HSEsol gives NaAgAl2S4 (space group Pc) an atomic volume of 21.7 Å^3/atom.
r2SCAN meta-GGA predicts that Th3NbInSn4 (space group Cmcm) has an atomic volume of 26.7 Å^3/atom.
r2SCAN meta-GGA gives Tm2In (space group P6_3/mmc) an atomic volume of 26.7 Å^3/atom. In experiments on it, the volume is 26.58 Å³/atom (diffraction).
r2SCAN+rVV10 predicts that LiCa3Mg (space group R-3m) has an atomic volume of 34.0 Å^3/atom.
r2SCAN meta-GGA predicts that PdBF7 (space group P21) has an atomic volume of 14.5 Å^3/atom.
r2SCAN+rVV10 predicts that NaSbO3 (space group Fd-3m) has an atomic volume of 13.4 Å^3/atom. When it is measured, the volume is 13.27 Å³/atom (diffraction).
r2SCAN+rVV10 gives Ca4PbO5 (space group C2/m) an atomic volume of 14.4 Å^3/atom.
r2SCAN+rVV10 predicts that TmBi2O4I (space group P4/mmm) has an atomic volume of 17.9 Å^3/atom. In the lab, TmBi2O4I (P4/mmm) shows a volume of 18.01 Å³/atom (diffraction).
r2SCAN+U predicts that NiO2 (space group R-3m) has an atomic volume of 10.3 Å^3/atom.
r2SCAN meta-GGA predicts that Rb2PdI5 (space group P4/mmm) has an atomic volume of 43.7 Å^3/atom.
r2SCAN meta-GGA gives EuCuSi (space group P63/mmc) an atomic volume of 20.9 Å^3/atom.
r2SCAN meta-GGA predicts that Li3Mo2N4 (space group P3m1) has an atomic volume of 9.4 Å^3/atom.
r2SCAN meta-GGA predicts that BaAlGe (space group P6_3/mmc) has an atomic volume of 28.4 Å^3/atom.
r2SCAN meta-GGA predicts that cubic K3Sb (space group Fm-3m) has an atomic volume of 37.8 Å^3/atom. Experimentally, it has a volume of 38.29 Å³/atom (diffraction).
r2SCAN+rVV10 predicts that CsAsF6 (space group R-3) has an atomic volume of 16.1 Å^3/atom.
r2SCAN meta-GGA gives Pd3Pt3In2Ge (space group P-62m) an atomic volume of 16.1 Å^3/atom.